Computed values

We ran rigid-ion Morse (force field) on BaCaZr2O6 in Amm2 and found that its volume is 14.4 Å³/atom.
When K2PtCl6-type Rb2TiCl6 is calculated with DFT (PBE), the volume is 29.7 Å³/atom. Measurements on Rb2TiCl6 (Fm-3m) find a volume of 27.13 Å³/atom (diffraction).